Calculated properties

When monoclinic Ru₅GeSi₂ (P2/m, no. 10) (-1% isotropic strain within the (100) plane) is calculated with PBE (remark: doubtful: the average over energy may be far from the value at the Fermi level itself, and can even change the other way), the electronic DOS in a window of about ±0.4 eV centered on the Fermi energy is 0.762 states/eV per atom.
We ran PBEsol on monoclinic SnGeSi₄N₈ (Pm, no. 6) and found that its hole eff. mass (directional harmonic avg.) is 1.191 m0, its arithmetic mean of the Voigt and Reuss shear moduli is 81.83 GPa, its E_VRH is 215.8 GPa, its νH is 0.319 and its hardness (Vickers, empirical estimate) is 12.36 GPa.
When monoclinic LuScTa₂O₈ (C2, no. 5) is calculated with PBE, the V/N is 11.7 Å^3/atom.
We ran PBEsol on monoclinic TaAsO (P2₁/c, no. 14) and found that its V/N is 15.1 Å^3/atom.
We ran PBEsol on monoclinic Pb₂Zn₂Se₃Te (Pm, no. 6) and found that its formation enthalpy is -0.45 eV atom⁻¹.
We ran PBEsol on Mg3Al2N4 (C2/c) (-1.2% uniaxial strain along [100]) and found that its V/N is 10.7 Å^3/atom.
When trigonal Ga₃P₂Sb (P3m1, no. 156) is calculated with r2SCAN, the calculated energy gap is 0.19 eV. In the lab, Ga3P2Sb (alloy, F-43m) shows a band gap of 1.7 eV (film, spectroscopic ellipsometry).
We ran PBE on trigonal CsAu₃O₂ (P3̄m1, no. 164) and found that its V/N is 28.8 Å^3/atom.
We ran PBE0 on Bi3InS3Se3 (R3m) and found that its calculated energy gap is 1.57 eV.
We ran r2SCAN on tetragonal ThSbTe (P4/nmm, no. 129) and found that its crystal density is 8.802 g/cm3, its mean NN distance is 3.242 angstrom, its unit-cell parameter a is 4.450 angstrom, its c is 9.175 angstrom and its mean distance between the antimony site and the 8 closest atoms is 3.214 angstrom.
We ran GW (G₀W₀@PBE) on orthorhombic CdZn₃O₄ (Amm2, no. 38) and found that its calculated Eg (direct) is 1.081 eV. As measured, CdZn3O4 (alloy, P63mc) has a band gap of 2.46 eV (film, near-band-edge luminescence).
When WVN2 (Pmm2) is calculated with PET-OMAD-S (machine-learned potential), the bulk modulus K is 337 GPa.
When CdSc4Te7 (P-3m1) is calculated with rev-vdW-DF2, the V/N is 29.6 Å^3/atom.
We ran r2SCAN on tetragonal Sr₂RuTiO₆ (P4/mmm, no. 123) (at a pressure of 8 GPa) (remark: doubtful) and found that its spin polarisation in the vicinity of the Fermi level is -81.74 % and its largest on-site spin moment is 1.409 μB.
We ran PBE on HfZrO4 (P4/mmm) and found that its V/N is 11.0 Å^3/atom.
When a freestanding sheet of bismuth(III) chloride (BiCl₃) is calculated with PBEsol, the average in-plane Young's modulus Y2D is 6.89 N/m.
When trigonal In₂PSb (P3m1, no. 156) is calculated with RPBE, the V/N is 32.7 Å^3/atom.
When tetragonal lanthanum copper oxyselenide (LaCuOSe) (P4/nmm, no. 129) (-0.5% isotropic strain within the (110) plane) is calculated with PBEsol, the low-frequency dielectric constant is 19.9.
When orthorhombic Fe₂CoPt (Pmmm, no. 47) is calculated with SevenNet-0 (machine-learned potential), the formation enthalpy is -0.11 eV atom⁻¹.
When rhombohedral In₂GaAlS₆ (R3, no. 146) is calculated with MACE-MPA-0 (machine-learned potential), the V/N is 20.4 Å^3/atom.
We ran HSE06@PBE on monoclinic GaAl₂N₃ (Cm, no. 8) (Cm ordering, 39% unlike pairs) and found that its calculated Eg (direct) is 4.404 eV. Experiment gives GaAl2N3 (alloy, P63mc) a band gap of 4.87 eV (film, optical transmittance and reflectance).
We ran MACE-MPA-0 (machine-learned potential) on rhombohedral BaMgSe₂ (R3̄m, no. 166) (at a pressure of 6 GPa) and found that its V/N is 25.6 Å^3/atom.
We ran PBE on monoclinic Y₃InN₄ (C2/c, no. 15) and found that its formation enthalpy is -1.22 eV atom⁻¹.
We ran LDA on B2 YRh (Pm-3m) (-1.5% uniaxial strain along [001]) (remark: without LO-TO splitting) and found that its maximum zone-center phonon frequency (no LO-TO splitting) is 152 cm⁻¹.
When orthorhombic potassium vanadium trioxide (KVO₃) (Pbcm, no. 57) is calculated with r2SCAN, the largest on-site spin moment is 0.000 μB.
When tetragonal magnesium zirconium trioxide (MgZrO₃) (P4mm, no. 99) is calculated with LDA, the crystal density is 4.025 g/cm3 and the c is 4.383 angstrom.
We ran r2SCAN on marcasite-type RuAs2 (Pnnm) and found that its bulk modulus K is 162 GPa.
When tetragonal HfZrNb₂O₈ (P4̄m2, no. 115) (+2% biaxial strain in (001), no Poisson relaxation) is calculated with PBE, the ΔE vs. the undeformed cell is 15.08 meV per atom and the average in-plane stress (tensile positive) is 10.95 GPa.
When a freestanding sheet of divanadium pentoxide (V₂O₅) (both in-plane lattice constants changed by +1.5%) is calculated with PBEsol+U, the ionization potential (IP) is 8.68 eV.
We ran PBEsol on rhombohedral Ge₂ZrTiO₆ (R3m, no. 160) (-2.4% strain applied along the [0001] axis) and found that its V/N is 12.9 Å^3/atom.
When a freestanding sheet of PdPtSe₂S₂ (uniaxial Δa/a0 = +0.75%, with a the shortest lattice vector) is calculated with PBEsol, the frequency of the lowest Γ-point optical mode (negative values denote imaginary frequencies) is 92.71 cm⁻¹.
We ran PBE on famatinite-type Cu₃SbSe₄ (+1.5% [110]/[001] shear strain) and found that its electronic DOS in a window of about ±0.2 eV centered on the Fermi energy is 0.370 states/eV per atom, its ΔE vs. the undeformed cell is 0.471 meV per atom and its shearing stress is 0.420 GPa.